Simulation summary

Q: What does r2SCAN meta-GGA give for cubic sodium selenoantimonate?
A: The average volume per atom is 26.3 Å³ per atom.
Experiment gives it a volume of 26.38 Å³/atom (diffraction).

Task: estimate the HSE06 hybrid DFT result for cubic germanium telluride (remark: doubtful: the step to a band edge, which was taken from another method's bands, may not hold here).
Answer: calculated direct gap E_g,dir 0.372 eV

Q: What does PET-MAD-S 1.6 (machine-learned potential) give for Si7C [P3m1]?
A: The E_form is 0.24 eV atom⁻¹.

Task: estimate the PET-OMAD-S (machine-learned potential) result for Si₅C₃Ge₂ [R3m].
Answer: C44 63.40 GPa

Q: What does GGA-PBE give for BaZn₂CTe [P3m1]?
A: The average volume per atom is 22.8 Å³ per atom.

Q: What does GGA-PBEsol give for WMo₂GeSi₅ [Cm] (-1.2% uniaxial strain along [010])?
A: The DOS within ~0.2 eV of E_F is 0.096 states/eV per atom, the strain energy is 2.801 meV atom⁻¹ and the uniaxial stress (tension positive) is -5.430 GPa.

Task: estimate the GGA-PBEsol result for ordered GeS₀.₅Te₀.₅ [R3m] (+1.5% biaxial strain in the (10-10) plane).
Answer: average volume per atom 22.9 Å³ per atom

Q: What does r2SCAN meta-GGA give for ordered Mg₀.₅Zn₀.₅O [P3̄m1] (+1.2% uniaxial strain along [11-20])?
A: The electron effective mass m* is 0.34 m_e.

Task: estimate the DFT-LDA result for iron(II) oxide (FeO) [I4̄m2] (at 4.5 GPa) (remark: doubtful).
Answer: relative volume variation -4.194 %

Q: What does B3LYP give for ordered Ga₀.₅Al₀.₅N [P3m1] (-3% biaxial strain in the (0001) plane)?
A: The calculated E_gap is 4.60 eV.

Q: What does non-SCC DFTB (tight binding) give for cubic diamond (carbon) (+1% biaxial strain in the (111) plane)?
A: The strain energy is 4.677 meV atom⁻¹ and the half-trace of the in-plane stress tensor (compression negative) is 12.86 GPa.

Task: estimate the PET-OMat-S+D3(BJ) (machine-learned potential) result for ordered InSe₀.₇₅S₀.₂₅ [Cm].
Answer: min. optical phonon freq. at Γ (imag. as negative) 40.15 cm^-1

Q: What does PBE+D3(BJ) give for W4S5Se3 [Cm]?
A: The E_form is -0.80 eV atom⁻¹.

Q: What does WC give for Re3B [Cmcm]?
A: The DOS within ~0.2 eV of E_F is 0.559 states/eV per atom.

Q: What does PBE+D3(BJ) give for ScBi2SbTe6 [R3m]?
A: The hole effective mass m_h* harmonically averaged over directions is 0.122 m_e.

Q: What does r2SCAN meta-GGA give for GaAl3N4 [Cm] (Cm order with 46% unlike pairs)?
A: The E_form is -1.44 eV atom⁻¹.